{"compound": "MnTa", "space_group": "Cmmm", "method": "DFT (LDA)", "net magnetization [Bohr magnetons per atom]": 0.1}
{"compound": "antiperovskite Fe3NRh", "method": "revTPSS", "net magnetization [Bohr magnetons per atom]": 1.8, "experiment": "saturation moment per atom 1.66 μB (powder, saturation magnetisation)"}